Computed values

Compound & Symmetry & experimental value & Method & Result \\
\hline
monoclinic ordered Sr$_{0.5}$Ca$_{0.5}$IBr & C2/m, no. 12 & - & r2SCAN+rVV10 & Ca–Br nearest-neighbor distance 2.90 Å; Sr–Br nearest-neighbor distance 3.05 Å; Ca–I nearest-neighbor distance 3.13 Å \\
triclinic CuC$_2$O$_2$N$_2$H$_{10}$Cl$_2$ & P-1, no. 2 & volume = 9.59 Å³/atom (150 K, diffraction) & r2SCAN+rVV10 & cell volume per atom 9.2 A^3/atom \\
orthorhombic BaSrAgAu & Amm2, no. 38 & - & r²SCAN & interband contribution to ε$_2$ at 3 eV 4.7; interband contribution to ε$_2$ at 5 eV 4.3 \\
La2Ni4BiSb3 & P-4m2 & - & r²SCAN & mean imaginary dielectric constant ε₂ due to interband transitions at wavelengths of 800 to 2500 nm 30 \\
cubic LaCr$_3$Ti$_4$O$_{12}$ & Im-3, no. 204 & - & r2SCAN+U & density ρ 5.25 g/cm^3 \\
Y2PtSi2 & C2/m & - & r²SCAN & stiffness matrix element C$_{44}$ 69.7 GPa; stiffness matrix element C$_{55}$ 55.7 GPa; stiffness matrix element C$_{66}$ 71.4 GPa; stiffness matrix element C$_{15}$ 3.1 GPa; stiffness matrix element C$_{25}$ 6.3 GPa; stiffness matrix element C$_{35}$ 16.2 GPa \\
cubic La$_3$Te$_4$ & I-43d, no. 220 & bulk modulus = 50 GPa (experimental value quoted in Table 1) & r2SCAN+rVV10 & K$_0$ 57 GPa \\
orthorhombic Yb$_2$PdGe$_6$ & Amm2, no. 38 & - & r²SCAN & interband contribution to ε$_2$ at 3 eV 13; interband contribution to ε$_2$ at 5 eV 8.2 \\
orthorhombic RbKPdCl$_4$ & Pmmm, no. 47 & - & r2SCAN+rVV10 shifted to the HSE06 gap & refractive index n along [100] at λ = 589 nm 1.60; refractive index n$_b$ at 589 nm 1.83; refractive index along the c axis at 589 nm 1.81 \\
rhombohedral Bi$_2$MgFeO$_6$ & R3, no. 146 & - & r2SCAN+U & K$_0$ 117 GPa \\
monoclinic Cs$_3$KV$_2$Br$_9$ & C2/m, no. 12 & - & HSE06 & max abs(m) in V atomic spheres 2.50 Bohr magnetons \\
tetragonal BaCu$_2$ & I4$_1$/amd, no. 141 & - & r²SCAN & shortest Cu–Cu distance 2.49 Å; Ba–Cu nearest-neighbor distance 3.33 Å \\
tetragonal LiTlPo & P4/nmm, no. 129 & - & r2SCAN + spin-orbit coupling & SOC-induced valence-band spin splitting 0.00 meV; α (VB spin splitting) 0.00 eV Å; spin-orbit-induced spin splitting in the conduction band 0.00 meV; SOC-induced spin-splitting parameter α (conduction band) 0.00 eV Å \\
orthorhombic ScZr$_2$ & Cmcm, no. 63 & - & r²SCAN & stiffness matrix element C$_{44}$ 42.1 GPa; stiffness matrix element C$_{55}$ 42.7 GPa; stiffness matrix element C$_{66}$ 49.0 GPa \\
triclinic K$_4$Ni(N$_3$)$_6$·2H$_2$O & P-1, no. 2 & - & r²SCAN & bulk-to-shear modulus ratio 3.47; longitudinal wave velocity 3.91 km/s; shear wave velocity 1.78 km/s; average speed of sound 2.01 km/s; Debye temperature 252 K; κ$_{ph}$,min 0.74 W/(m K) \\
monoclinic BaCuScSe$_3$ & P2$_1$/m, no. 11 & - & r2SCAN+rVV10 & electron band mass 0.58 mₑ \\
rhombohedral Sc$_4$Ru$_2$PdGa & R-3m, no. 166 & - & r²SCAN & color coordinate L* 72; CIELAB red-green coordinate a* -4; color parameter b* 3; chroma C* 5 \\
monoclinic La$_5$Sn$_4$ & C2/m, no. 12 & - & r²SCAN & shortest Sn–Sn distance 3.03 Å; La–Sn nearest-neighbor distance 3.24 Å \\
monoclinic ordered Mg$_{1.5}$Zn$_{3.5}$Au$_2$ & C2/m, no. 12 & - & r²SCAN & computed E$_g$ (with SOC) 0.00 eV \\
Rb3Ru2Cl9 & P63/mmc & - & r2SCAN+rVV10 & electron band mass 6.80 mₑ \\
Sc5Mg4 & P63/mcm & - & r²SCAN & Sc 3d electron count per atom (filled states) 2.0; E$_F$-referenced center of mass of the occupied Sc 3d partial DOS -0.85 eV \\
cubic Ca$_4$As$_2$Te & Fd-3m, no. 227 & - & r2SCAN+rVV10 & size of the As NMR quadrupolar coupling C$_Q$ 28.4 MHz; highest zero-field quadrupole resonance frequency of the As nuclei 14.2 MHz; principal EFG component V$_{zz}$ at the Te site 0.00 ×10²¹ V/m² \\
monoclinic PbGa$_2$HfCl$_8$ & P2/m, no. 10 & - & r2SCAN+rVV10 & Hf 5d electron count per atom (filled states) 2.4; Cl 3p electron count per atom (filled states) 5.4; chlorine 3p band centre (filled states only, valence band top at zero) -2.89 eV \\
monoclinic BaCuZn$_4$ & C2/m, no. 12 & - & r²SCAN & unscreened free-carrier plasma energy ħω_p 3.62 eV; smallest principal Drude plasma energy ħω_p 3.32 eV; energy of the lowest plasmon mode 10.55 eV; Q$_{LSP}$ (−ε′/ε″) at 633 nm 0.25; solar absorptivity of the opaque material 35 %; visible transmittance T$_{vis}$ at a film thickness of 10 nm 19 % \\
monoclinic Hf$_2$PdSb & P2$_1$/m, no. 11 & - & r²SCAN & (ρλ)_max (worst transport axis) 36.3 ×10⁻¹⁶ Ω m² \\
monoclinic K$_2$Pu$_2$HfTe$_6$ & C2/m, no. 12 & - & r2SCAN+rVV10 & ΔE$_f$ -1.29 eV/atom \\
Zr3IrPd & Cmcm & - & r²SCAN & color coordinate L* 79; CIELAB red-green coordinate a* 2; color parameter b* 6; chroma C* 7 \\
cubic Rb$_2$GeVF$_6$ & Fm-3m, no. 225 & - & r2SCAN+U & average spin moment per V atom including induced moments 3 Bohr magnetons \\
Zr2CrIr2CuAl2 & P-4m2 & - & r²SCAN & principal EFG component V$_{zz}$ at the Al site -0.72 ×10²¹ V/m²; EFG asymmetry parameter η at the Al site 0.01; size of the Al NMR quadrupolar coupling C$_Q$ 2.55 MHz; highest zero-field quadrupole resonance frequency of the Al nuclei 0.764 MHz \\
orthorhombic LaPd$_2$Zn$_5$ & Immm, no. 71 & - & r²SCAN & cell volume per atom 17.9 A^3/atom \\
orthorhombic Sc$_3$RuIn & Fmmm, no. 69 & - & r²SCAN & abs. cross section per particle volume (small sphere in water, 400–700 nm) 15 μm²/μm³; abs. cross section per particle volume (small sphere in water, 700–1350 nm) 5.8 μm²/μm³ \\
cubic Hf$_3$Pt$_3$As$_4$ & I-43d, no. 220 & - & r²SCAN & Hf 5d electron count per atom (filled states) 2.8; hafnium 5d band centre (filled states only, valence band top at zero) -2.81 eV; Pt 5d electron count per atom (filled states) 8.8; platinum 5d band centre (filled states only, valence band top at zero) -4.15 eV; As 4s electron count per atom (filled states) 1.6; arsenic 4s band centre (filled states only, valence band top at zero) -11.10 eV \\